La₂Co₂AlSi in P4mm was studied in HSE06 hybrid DFT, where its average volume per atom equals 20.8 Å³/atom.
Within HSE06 hybrid DFT, ordered Mg₀.₂₅Zn₀.₇₅O in Amm2 is found to have a calculated lowest direct bandgap of 3.038 eV. Experiment gives Mg0.25Zn0.75O (alloy, P63mc) a band gap of 3.83 eV (film, optical absorption).
ordered CoGeS₀.₅Te₁.₅ in R3m (at the lattice parameters of Sn₂Ge₂STe₃) was studied in DFT (PBEsol), where its total magnetic moment per atom equals 0.09 Bohr magnetons per atom.
Pd3Al in I4/mmm was studied in PET-OMAD-S (machine-learned potential), where its ΔE_f equals -0.64 eV/atom.